Calculated properties

DFT (r2SCAN) gives tin incorporated on the arsenic sublattice in Al4P2AsSb in Pm, monoclinic (1 in every 4 substituted) a substitutional energy of 2.43 eV.
DFT (PBE) predicts that a neutral oxygen vacancy defect in rutile tin dioxide in P42/mnm, tetragonal (24-atom supercell, O-rich conditions) has a ΔE_f of 3.86 eV.
DFT (PBEsol) gives the (100) ruthenium dioxide surface in P42/mnm, tetragonal (d_slab = 4.5 Å) a DOS near E_F (about ±0.2 eV) of 0.934 states/eV per atom.
optB86b-vdW predicts that Si substituting for Ge (site 1 of 2) in R8 Ge in R-3 (1 in 32) has a DOS near E_F (about ±0.4 eV) of 0.143 states/eV per atom.
HSEsol gives the (11-20) 2H-indium arsenide surface (d_slab = 10.7 Å) a calculated electronic band gap of 1.39 eV. Experiment gives InAs (wurtzite, P63mc) a band gap of 0.48 eV (nanostructure, 10 K, polarized photocurrent spectroscopy).
HSE06@PBE gives K4AgAuBi2 intermetallic in C2/m, monoclinic a calculated electronic band gap of 1.32 eV.
DFT (PBEsol) gives a freestanding sheet of indium gallium sulfide (In2GaS3) an ionization energy of 6.34 eV.
HSE06@PBE predicts that barium zirconium lead oxide (Ba2ZrPbO6) in Fm-3m, cubic has a calculated electronic band gap of 3.98 eV.
DFT (PBEsol) gives the (0001) face of ReFe3 intermetallic in P63/mmc, hexagonal (d_slab = 8.1 Å) a work function Φ of 5.05 eV.
DFT (PBE) predicts that bismuth iron aluminum oxide (Bi2FeAlO6) in R3, rhombohedral has a net magnetization of 0.50 μB/atom.
DFT (r2SCAN) predicts that platinum incorporated on the indium sublattice in indium aluminum oxide (InAlO2) in P63/mmc, hexagonal (1 in every 8 substituted) (remark: doubtful: it includes the strain energy of another functional's geometry) has a substitutional energy of 0.11 eV.
DFT (PBE) predicts that bismuth incorporated on the hafnium sublattice in HfZrCN in P4/mmm, tetragonal (1 in every 8 substituted) has a DOS near E_F (about ±0.4 eV) of 0.220 states/eV per atom.
DFT (LDA) predicts that the (110) surface of ZrHfN2 in P4/mmm (6.8 Å film) (remark: doubtful: it includes the strain energy of another functional's geometry) has a γ_surf of 1.94 J m⁻².
SevenNet-0 (machine-learned potential) predicts that the (100) surface of LaCu2Ge2 in I4/mmm (6.3 Å film) has a γ_surf of 0.96 J m⁻².
HSE06@PBE gives the (11-20) surface of B2NP in P3m1 (8.6 Å film) an ionization energy of 5.02 eV.
DFT (PBE) predicts that Ga5N2P2As in R3m, rhombohedral has a lattice parameter a of 3.669 Å and a unit cell dimension c of 45.42 Å.
PET-OMat-S (machine-learned potential) gives GaAl5PSb3As2 in Pm a V/N of 26.2 Å^3/atom.
r2SCAN+rVV10 gives Hf2SeS3 in P-3m1, trigonal a V/N of 23.2 Å^3/atom.
PBE+D3(BJ) predicts that a freestanding sheet of tungsten molybdenum rhenium sulfide (WMo2Re2S10) in Cm, monoclinic (layer count 1) has a mean nearest-neighbour distance of 2.383 Å, a thickness excluding van der Waals radii of 3.256 Å, a lattice parameter a of 3.100 Å and a unit-cell parameter b of 28.02 Å.
DFT (PBE) gives cadmium zinc sulfide (Cd2Zn3S5) in R3m, rhombohedral a lattice parameter a of 3.973 Å and a unit cell dimension c of 49.26 Å.
CHGNet 0.3.0 (machine-learned potential) predicts that the (11-20) w-boron nitride surface (d_slab = 10.2 Å) has a γ_surf of 1.23 J m⁻².
DFT (PBEsol) gives Fe2Si in P-3m1 a DOS near E_F (about ±0.2 eV) of 0.587 states/eV per atom, a spin polarization near the Fermi level of 51.72 % and a largest atomic spin magnetic moment of 2.517 Bohr magnetons.
PBE+D3(BJ) gives a neutral Mo vacancy in WMoSe4 in P-3m1 (36-atom cell) (remark: doubtful) a total spin magnetic moment of the cell of 0.214 Bohr magnetons and a largest atomic spin magnetic moment of 0.024 Bohr magnetons.
DFT (PBE) gives gold incorporated on the rhodium sublattice in RuRhAl2 intermetallic in P4/mmm, tetragonal (doped with 25% gold) a DOS near E_F (about ±0.4 eV) of 0.218 states/eV per atom.